First-principles data

1. ZrVO3(PO4) (space group R3m): r2SCAN+U volume 18 Å³ per atom
2. Ca5LaAu2 (space group Pmc21): r²SCAN volume 33 Å³ per atom
3. ordered K0.5Na2.5NbO4 (space group P-4): r²SCAN volume 17 Å³ per atom
4. TaAgRb2S4 (space group Fddd): r²SCAN volume 30 Å³ per atom [observed: volume = 29.64 Å³/atom (diffraction)]
5. Cu3LiBr3Cl (space group R3m): r2SCAN+rVV10 volume 22 Å³ per atom
6. Li5CBr (space group P-6m2): r²SCAN volume 14 Å³ per atom
7. CsBrF4 (space group I4/mcm): GGA-PBE volume 24 Å³ per atom
8. MnBO3 (space group R-3): GGA-PBE volume 9 Å³ per atom